Calculated properties

Crystal, Space group, System, Functional, Remark, Result, measured
ZrCu, P-6m2, -, LDA (VWN), -, density of states within about 0.2 eV of the Fermi energy 0.942 states/eV per atom; ⟨vF⟩ 3.518 10⁵ m/s, -
CuGaS2, P3m1, +2% biaxial strain in the (10-10) plane, DFT-PBE, "doubtful: the average over energy may be far from the value at the Fermi level itself, and can even change the other way", density of states within about 0.2 eV of the Fermi energy 0.154 states/eV per atom, -
ZrNiSi2, Pmn2_1, (001) plane strained biaxially by +0.8%, DFT-r2SCAN, -, density of states within about 0.2 eV of the Fermi energy 0.259 states/eV per atom, -
TaVSe5, I4mm, under 3 GPa, DFT-PBE, -, density of states within about 0.2 eV of the Fermi energy 0.648 states/eV per atom; maximum local spin moment 0.000 μ_B, -
MnPtCoNi5, Pmmm, -, DFT (LDA), -, density of states within about 0.2 eV of the Fermi energy 1.454 states/eV per atom; degree of spin polarisation around EF -25.13 %; maximum local spin moment 2.856 μ_B, -
TiAg, P4/nmm, lattice fixed to that of TiCu, DFT-r2SCAN, -, density of states within about 0.2 eV of the Fermi energy 0.467 states/eV per atom, -
NbTaSTe3, P3m1, -, DFT (LDA), -, density of states within about 0.2 eV of the Fermi energy 1.085 states/eV per atom, -
WGeSi, Cm, +2% uniaxial strain along [010], DFT-PBEsol, -, "density of states within about 0.2 eV of the Fermi energy 0.156 states/eV per atom; energy relative to the unstrained structure 7.116 meV per atom; σ (uniaxial, tension positive) 8.027 GPa", -
SnWS3Se, -, isolated sheet, DFT-PBE, -, density of states within about 0.2 eV of the Fermi energy 0.228 states/eV per atom, -
AuNi3In2, P-6m2, -, DFT-PBEsol, -, density of states within about 0.2 eV of the Fermi energy 0.574 states/eV per atom, -
PbRuAs2, R3m, under 4 GPa, DFT-PBEsol, -, density of states within about 0.2 eV of the Fermi energy 0.752 states/eV per atom; ⟨vF⟩ 4.098 10⁵ m/s, -
CrMoN2, P-3m1, (10-10) plane strained biaxially by -2%, DFT-PBEsol, doubtful, density of states within about 0.2 eV of the Fermi energy 0.653 states/eV per atom; ⟨vF⟩ 4.414 10⁵ m/s, -
SnCuO2, -, "sheet, +1.6% uniaxial strain along a shortest lattice vector", DFT-PBEsol, doubtful, density of states within about 0.2 eV of the Fermi energy 0.278 states/eV per atom, -
V3Mn3Sn2, P-6m2, "biaxially strained by +1.6% in the (0001) plane, cell otherwise fixed", SCAN, doubtful, density of states within about 0.2 eV of the Fermi energy 0.997 states/eV per atom; degree of spin polarisation around EF 6.95 %; maximum local spin moment 2.529 μ_B, -
CdSe, Fm-3m, uniaxial strain ε = +2.4% along [111], PW91, doubtful, density of states within about 0.2 eV of the Fermi energy 0.191 states/eV per atom, -
ThAu2, P6/mmm, under 4.5 GPa, AM05, -, density of states within about 0.2 eV of the Fermi energy 0.583 states/eV per atom; ⟨vF⟩ 5.125 10⁵ m/s, -
Sm3InN, Pm-3m, "+1.5% uniaxial strain along [001], other dimensions held", DFT-PBE, -, "density of states within about 0.2 eV of the Fermi energy 4.021 states/eV per atom; degree of spin polarisation around EF 75.38 %; maximum local spin moment 5.421 μ_B; energy relative to the unstrained structure 1.455 meV per atom; σ (uniaxial, tension positive) 1.315 GPa", -
NaCl-type WN, -, -, rSCAN, -, density of states within about 0.2 eV of the Fermi energy 0.644 states/eV per atom; ⟨vF⟩ 8.322 10⁵ m/s, -
YTi2Ga2Sb, P4mm, at 2 GPa, DFT-PBE, doubtful, density of states within about 0.2 eV of the Fermi energy 0.694 states/eV per atom, -
NbVNi6, C2/m, uniaxial strain ε = -1% along [001], DFT-PBEsol, -, "density of states within about 0.2 eV of the Fermi energy 0.531 states/eV per atom; energy relative to the unstrained structure 0.607 meV per atom; σ (uniaxial, tension positive) -1.642 GPa", -
RuPd2NiGe2, P-4m2, (001) plane strained biaxially by -0.5%, DFT-r2SCAN, -, density of states within about 0.2 eV of the Fermi energy 0.706 states/eV per atom; energy relative to the unstrained structure 0.440 meV per atom; average of the two in-plane principal stresses (tension taken as positive) -0.905 GPa, -
La2CuS4, I4/mmm, -, DFT-r2SCAN, -, density of states within about 0.2 eV of the Fermi energy 0.170 states/eV per atom, -
fcc Ir, -, under 5 GPa, DFT-r2SCAN, -, density of states within about 0.2 eV of the Fermi energy 0.874 states/eV per atom; ⟨vF⟩ 8.181 10⁵ m/s; melting temperature Tm 2624 K, "Ir (fcc, Fm-3m) at ambient pressure: melting point 2454 °C, or 2727 K"
NbN, Fm-3m, -, DFT-PBE, -, density of states within about 0.2 eV of the Fermi energy 0.455 states/eV per atom; ⟨vF⟩ 8.644 10⁵ m/s; VRH shear modulus G 125.2 GPa; Young's modulus (Voigt–Reuss–Hill average) 330.5 GPa; elastic constant C11 640.0 GPa; elastic constant C12 139.3 GPa, "shear modulus 165 GPa (Voigt average of elastic constants measured by neutron scattering), Young's modulus 360 GPa (cubic, 298 K), C11 608 GPa (295 K, neutron scattering), C12 134 GPa (295 K, neutron scattering)"